{"compound": "lead(IV) oxide", "space_group": "#62", "system": "+1% [010] uniaxial strain", "method": "PBEsol", "strain energy per atom [meV atom⁻¹]": 0.455, "uniaxial stress (+ tensile, − compressive) [GPa]": 1.229}
{"compound": "VNi6Si", "space_group": "P4/mmm", "method": "PBEsol", "E_form [eV per atom]": -0.4}
{"compound": "MnAl12", "space_group": "#204", "system": "ε_biax = +1.5% in the (001) plane", "method": "vdW-DF", "N(E) within ~0.4 eV of E_F [states/eV per atom]": 0.306}
{"compound": "Pb2ZnSnTe4", "space_group": "#123", "system": "at a pressure of 1.5 GPa", "method": "PET-MAD-S 1.6 (machine-learned potential)", "average volume per atom [A^3/atom]": 31}
{"compound": "Cs3NbO4", "space_group": "#44", "system": "ε_biax = -0.75% in the (001) plane", "method": "HSE06", "remark": "doubtful", "hole effective mass (harmonic mean over directions) [m_e]": 4.830}
{"compound": "C10H6Br2AuI4N2", "space_group": "#2", "method": "r2SCAN+D3(BJ)", "remark": "doubtful: the average over energy may be far from the value at the Fermi level itself, and can even change the other way", "N(E) within ~0.4 eV of E_F [states/eV per atom]": 0.112}
{"compound": "FeIn2S4", "space_group": "I-4", "system": "-1.5% biaxial strain in the (110) plane", "method": "PBEsol", "average volume per atom [A^3/atom]": 23}
{"compound": "Sc4ZrS", "space_group": "#15", "method": "HSE06", "N(E) within ~0.4 eV of E_F [states/eV per atom]": 0.667}
{"compound": "Ni2MnGa", "space_group": "#139", "system": "at a pressure of 15 GPa", "method": "TPSS", "N(E) within ~0.2 eV of E_F [states/eV per atom]": 0.377, "mean carrier speed at the Fermi energy [10⁵ m/s]": 5.007, "spin polarisation near the Fermi level [%]": 18.50, "largest atomic spin magnetic moment [Bohr magnetons]": 3.132, "expt.": "Ni2MnGa (L2_1, Fm-3m) at ambient pressure: ordered moment 2.74 μB (for Mn, extrapolated to 0 K by fit, polarised neutron scattering)"}
{"compound": "Ti2NbAl5", "space_group": "I4/mmm", "method": "BEEF-vdW", "remark": "doubtful: it includes the strain energy of another functional's geometry", "E_form [eV per atom]": -0.4}
{"compound": "GeSi7", "space_group": "Cm", "system": "+1.6% biaxial strain in the (010) plane", "method": "LDA", "hole effective mass (harmonic mean over directions) [m_e]": 0.194}
{"compound": "4H-tin(IV) sulfide", "method": "rev-vdW-DF2", "calculated E_g [eV]": 1.0, "expt.": "band gap 2.22 eV (4-layer polytype, optical absorption)"}
{"compound": "Hf4Zr2FeAs2", "space_group": "#38", "system": "uniaxial strain ∥ [010]: -3%, transverse dimensions constant", "method": "r2SCAN+SOC", "N(E) within ~0.2 eV of E_F [states/eV per atom]": 0.810}
{"compound": "Mo3Pd", "space_group": "#223", "method": "SevenNet-0 (machine-learned potential)", "average volume per atom [A^3/atom]": 16}
{"compound": "double perovskite LiLa2NbO6", "method": "SevenNet-0 (machine-learned potential)", "average volume per atom [A^3/atom]": 13}
{"compound": "Se", "space_group": "Pm-3m", "method": "MACE-MPA-0 (machine-learned potential)", "bulk modulus B [GPa]": 68, "expt.": "Se (P3121): bulk modulus 8.3 GPa (298 K)"}